Calculated properties

LiTaF$_6$ (lithium tantalum fluoride) (R-3, #148) by r2SCAN → net spin moment 0.00 μB per atom
Na$_3$PO$_4$ (Pmn2$_1$, #31) by r2SCAN+rVV10 → static k value 4.4
K2Al2As2O7 (P-3m1), gap: G0W0 by the Bethe-Salpeter equation (on r2SCAN's bands) → E$_b$^BSE (lowest singlet exciton) 1.445 eV, E(first bright exciton) − E(S$_1$) 0.000 meV, offset above S$_1$ of the lowest singlet exciton that is not optically dark 0.000 meV, total oscillator strength f$_{tot}$ of the first bright exciton 3.98 per nm³, oscillator strength of the first bright exciton along its strongest polarization direction 6.0 per nm³, singlet–triplet energy gap ΔE$_{ST}$ 1076.7 meV
ZrNi$_2$Be$_3$ intermetallic (P6/mmm, #191) by r2SCAN (remark: the magnetic order is undecided) → net spin moment 0.06 μB per atom
Ag$_2$TiO$_3$ (silver titanium oxide) (C2/m, #12) by an independent-particle absorption spectrum (r2SCAN, shifted to HSE06's gap) → 589 nm birefringence 0.054, index of refraction n for 589 nm light 2.59, calculated optical absorption edge minus bandgap 0.20 eV
Ag$_3$O$_2$ (silver oxide) (Immm, #71) by PBEsol → mean atomic volume 13.7 Å^3/atom
YZrN2 (I41/amd) by linear response in r2SCAN → EPC constant λ 0.64
SnNbS$_2$ (tin niobium sulfide) (P-6m2, #187) by r2SCAN, from the optical spectrum → intraband plasma energy ħω_p 4.45 eV
CH3NH3F (R3m) by r2SCAN+rVV10 → mean atomic volume 8.1 Å^3/atom
ThNF (R-3m) by HSE06 → ΔE$_f$ -2.99 eV per atom
PbZrS$_3$ (lead zirconium sulfide) (Pnma, #62) by PBEsol → mass density 5.77 g/cm^3
Li$_2$TeO$_3$ (C2/c, #15) by r2SCAN+rVV10 → electron effective mass m* 2.09 m₀
Nd$_3$AgSiS$_7$ (P6$_3$, #173) by r2SCAN → ε$_∞$ 6.83
CsAgBr$_2$ (cesium silver bromide) (Cmcm, #63) by r2SCAN, of the electrons alone, at long wavelengths → linear birefringence 0.037, optical index n 1.865
zircon ScVO$_4$ by r2SCAN → off-diagonal fraction κ$_{OD}$/κ$_L$ at room temperature (BTE, r2SCAN) 19 %, ratio of largest to smallest principal lattice thermal conductivity at room temperature from the phonon Boltzmann equation at the r²SCAN level 1.06, worst-direction phonon thermal conductivity k$_{ph}$ at room temperature (Boltzmann transport, r2SCAN) 3.77 W/m-K, lattice contribution to the thermal conductivity at room temperature, maximized over direction (Boltzmann equation, r2SCAN functional) 3.99 W/m-K, mean κ$_{lat}$ at room temperature with no phonon–isotope scattering (r2SCAN phonon BTE) 3.92 W/m-K, proportion of heat-carrying phonon scattering due to four-phonon interactions in an r2SCAN BTE calculation at room temperature 14 %
RbBe2F5 (P31m) by PBEsol → mean atomic volume 13.8 Å^3/atom [expt.: RbBe2F5 (P1): volume = 14.31 Å³/atom (diffraction)]
KNi$_2$CoO$_6$ (potassium nickel cobalt oxide) (Cmcm, #63) by r2SCAN+U → lattice thermal conductivity along the least conductive direction at room temperature (r2SCAN+U) 2.13 W/m-K, ratio of the largest to the smallest principal lattice thermal conductivity at room temperature in r2SCAN with a Hubbard U correction 27.3, mean phonon Γ/ω (r2SCAN+U, 300 K) 0.7 %, r2SCAN+U BTE 4ph share of heat-carrying phonon scattering at room temperature 9 %, largest principal value of the r2SCAN+U BTE lattice thermal conductivity tensor at room temperature 57.94 W/m-K, MFP above which phonons contribute half of κ$_L$ at room temperature from the Boltzmann transport equation with r²SCAN+U 41.2 nm
LuPb$_2$ intermetallic (I4/mmm, #139) by r2SCAN+rVV10 → mass density 11.93 g/cm^3, E$_{hull}$ (compound itself excluded from the hull) 167 meV atom⁻¹, energy of cohesion 3.80 eV per atom, density of states at the Fermi level 0.86 per eV per atom
YbIn$_2$Te$_4$ (ytterbium indium telluride) (Cccm, #66) by r2SCAN+rVV10 → calculated energy gap 0.00 eV
1H-CaAlSi by r2SCAN → mean atomic volume 22.3 Å^3/atom
AlSbO$_4$ (Cmmm, #65) by DD-RSH-CAM with spin-orbit coupling → calculated energy gap 5.58 eV
CsSiI$_3$ (R3m, #160) by an independent-particle absorption spectrum (r2SCAN+rVV10, shifted to HSE06's gap) → theoretical maximum solar cell efficiency for a film 100 nm thick 14.7 %, 589 nm birefringence 0.488, index of refraction n for 589 nm light 3.00, calculated optical absorption edge minus bandgap 0.13 eV
Mg2SbI (R-3m) by r2SCAN+rVV10 → mean atomic volume 29.8 Å^3/atom
CaGaAlAs2 (P63mc) by GW (G0W0 from r2SCAN) → calculated energy gap 1.04 eV
ScOAt (Pmmn, #59) by r2SCAN+D4 → ΔE$_f$ -2.67 eV per atom
LiBH$_4$ (P3m1, #156) by PBE, static, by perturbation theory → static Kurtz–Perry coefficient d$_{KP}$ 0.28 pm/V, largest zero-frequency second-harmonic coefficient d for co-polarized fields 0.41 pm/V
tetra-auricupride (CuAu) by r2SCAN → mean atomic volume 14.5 Å^3/atom [expt.: volume = 14.39 Å³/atom (diffraction)]
Ba$_2$FeAuO$_5$ (barium iron gold oxide) (Pmmm, #47) by r2SCAN → mass density 7.72 g/cm^3, E$_{hull}$ (compound itself excluded from the hull) 70 meV atom⁻¹, energy of cohesion 4.87 eV per atom, density of states at the Fermi level 0.09 per eV per atom
ZnSeS2 (Ama2) by r2SCAN → mass density 3.71 g/cm^3, E$_{hull}$ (compound itself excluded from the hull) 155 meV atom⁻¹, energy of cohesion 2.81 eV per atom
Rb$_2$Sr(TeO$_3$)$_2$ (R-3, #148) by r2SCAN → mass density 4.48 g/cm^3, E$_{hull}$ (compound itself excluded from the hull) 21 meV atom⁻¹, energy of cohesion 4.08 eV per atom
LiRaF$_3$ (lithium radium fluoride) (P6$_3$/mmc, #194) by r2SCAN+rVV10 → mass density 7.24 g/cm^3, E$_{hull}$ (compound itself excluded from the hull) 6 meV atom⁻¹, energy of cohesion 4.98 eV per atom
CaAgAs (calcium silver arsenide) (P-62m, #189) by r2SCAN → ΔE$_f$ -0.90 eV per atom